| crystal | symmetry | case | measured | functional | remark | result |
|---|---|---|---|---|---|---|
| ZrTiGe2Si2 | F222 | - | - | PET-OMat-S (machine-learned potential) | - | wavenumber of the lowest-lying optical phonon at the Brillouin zone centre (negative if imaginary) 109.7 cm⁻¹ |
| TaTiGeSi3 | C2 | - | - | PET-OMAD-S (machine-learned potential) | - | cell volume per atom 14.5 Å³ per atom |
| γ-lithium aluminium oxide(001) slab | - | 14.1 Å thick film | - | GGA-PBEsol | - | E_vac − E_VBM 6.34 eV |
| NiAs2O4 | P42/mbc | Sn substituting for As, 1 in 8 | - | GGA-PBEsol | - | total spin moment ms of the cell 7.095 μB; largest atomic spin magnetic moment 1.522 μB |
| ordered Sn0.3Ge0.4Si0.3 | Cm | - | - | GGA-PBE | - | E_form 0.09 eV/atom |
| WSSe | C2/m | - | - | PET-MAD-S 1.6+D3(BJ) (machine-learned potential) | - | cell volume per atom 19.4 Å³ per atom |
| alpha-germanium(II) telluride(11-20) slab | - | 6.3 Å thick film | - | GGA-PBE | - | specific surface energy 0.32 J/m² |
| SiGe3O8 | P-4m2 | - | - | HSE06+D3(BJ) | doubtful: it includes the strain energy of another functional's geometry | energy relative to the composition-weighted average of SiO2 and GeO2 in their Fd-3m forms 7.690 meV atom⁻¹ |
| Sn3S5Se | P3m1 | Cl-on-S substitution (Cl_S) (site 3 of 5), dopant: Cl, 20% | - | PBE+D3(BJ) | - | cell parameter a 3.734 Å; c-axis lattice parameter 17.77 Å; average of the 3 shortest interatomic distances from the doping site 2.831 Å; volumetric strain based on volume per atom 3.588 % |
| β-lithium orthoarsenate | - | - | - | GGA-PBEsol | - | highest zone-center phonon frequency of the computed cell 805.6 cm⁻¹ |
| Ni2GeSi | Pmc21 | (010) surface, 11.5 Å film | - | GGA-PBE | - | electron work function 4.34 eV |
| Sn2Pt3PdTi4Si2 | Cmm2 | - | - | r²SCAN | - | D_calc 8.919 g/cc; average nearest-neighbor distance ⟨dNN⟩ 2.584 Å; cell parameter a 8.495 Å; unit cell dimension b 8.519 Å; c-axis lattice parameter 6.055 Å; mean separation ⟨d⟩ between tin and its 4 closest neighbors 2.677 Å |
| SrCu2Sb2 | P4/nmm | neutral Cu-on-Sb antisite (5-fold site), 30-atom cell | - | PBE+D3 | - | density of states N(E) averaged over approximately EF ± 0.4 eV 0.254 states/eV per atom |
| Al5GaAs6 | C2/m | - | - | GGA-PBE | - | E_form -0.20 eV/atom |
| Ti4CN | C2/m | (100) surface, 4.5 Å film | - | GGA-PBE | - | density of states N(E) averaged over approximately EF ± 0.2 eV 0.599 states/eV per atom |
| TiLiO2 | I41/amd | neutral C interstitial (C_i), 32-atom supercell, referenced to the pure elements | - | PET-OMat-S (machine-learned potential) | - | formation energy E_f 5.22 eV |
| GeO2 (germanium(IV) oxide) | - | slab cut parallel to the (001) plane, thickness t ≈ 9 Å | - | GGA-PBE | - | calculated Eg^dir 1.931 eV |
| Al2Pt2Co(010) slab | Imm2 | 5.6 Å thick film | - | GGA-PBE | - | average nearest-neighbor distance ⟨dNN⟩ 2.459 Å; slab thickness between the outermost nuclei 3.932 Å; shortest nearest-neighbor distance 2.360 Å |
| PbCdNa2(110) slab | F-43m | 10.6 Å thick film | - | GGA-PBEsol | doubtful: it includes the strain energy of another functional's geometry | specific surface energy 0.39 J/m² |
| Sr2ZrTiO6 | I4/m | neutral Sr vacancy, 40-atom cell | - | r²SCAN | - | total spin moment ms of the cell 2 μB; largest atomic spin magnetic moment 0.108 μB |
| MoNbN2(11-20) slab | P-6m2 | 5.9 Å thick film | - | AM05 | doubtful: it includes the strain energy of another functional's geometry | specific surface energy 2.09 J/m² |
| SnWSe4 | P-6m2 | Nb-on-W substitution (Nb_W), substitution level 1/4 | - | rev-vdW-DF2 | - | density of states N(E) averaged over approximately EF ± 0.4 eV 0.371 states/eV per atom |
| NbTa2HfC4 | I4/mmm | neutral Nb on the Ta site (Nb_Ta), simulation box of 32 atoms | - | GGA-PBEsol | - | mean radial displacement of the defect's first coordination shell (positive outward) 0.012 Å; maximum host-atom displacement Δr_max 0.013 Å |
| TiTaSi4 | F222 | neutral Ti-on-Ta antisite, 36-atom cell, from the pure elements | - | GGA-PBE | doubtful: it includes the strain energy of another functional's geometry | formation energy E_f -0.35 eV |
| MoSSe | P3m1 | neutral Se vacancy (site 3 of 4), 36-atom cell | MoSSe (P3m1): band gap 1.96 eV (film, 1 layer, 13 K, scanning tunnelling spectroscopy) | HSE06@PBE | - | calculated largest energy gap near the Fermi level 0.840 eV; calculated ε(lowest unoccupied) − ε(highest occupied) 0.840 eV |
| ordered CdS0.6Se0.4(11-20) slab | R3m | 6.4 Å thick film | - | GGA-PBE | - | average nearest-neighbor distance ⟨dNN⟩ 2.539 Å; slab thickness between the outermost nuclei 4.762 Å; shortest nearest-neighbor distance 2.488 Å |
| ordered Mg0.5Zn0.5O(11-20) slab | R3m | 8.1 Å thick film | - | HSE06@PBE | - | E_vac − E_VBM 7.01 eV |
| α-calcium digermanide | - | - | - | PET-MAD-S 1.6 (machine-learned potential) | - | cell volume per atom 23.5 Å³ per atom |
| FeSc3Y3P2 | Amm2 | - | - | LAK | - | E_form -0.58 eV/atom |
| GaScO3 | R-3 | - | - | MACE-MPA-0 (machine-learned potential) | doubtful: the cell and its end members may not have kept one structure | energy relative to the composition-weighted average of Sc2O3 and Ga2O3 in their R-3 forms 45.46 meV atom⁻¹ |
| wurtzite aluminium antimonide(11-20) slab | - | 6.6 Å thick film | AlSb (cubic, F-43m): electron affinity 3.6 eV | PBE+D3(BJ) | - | electron affinity χ 4.44 eV |
| Hg2MgCdSTe3 | Pm | - | - | GGA-PBE | - | speed of sound (shear waves, polycrystal) 1.486 km/s; θD from elastic constants 154.4 K |